First-principles data

compound  space group  case  theory  result  lab value
wüstite (FeO)  -  started as I4/mmm  MACE-MPA-0 (machine-learned potential)  volume per atom 11.1 A^3/atom  volume = 10.12 Å³/atom (298 K, diffraction)
NdAlSi  I41md  -1.5% biaxial strain in the (001) plane  PBE  lattice strain Δd/d0 of the (001) planes 0.811 %  -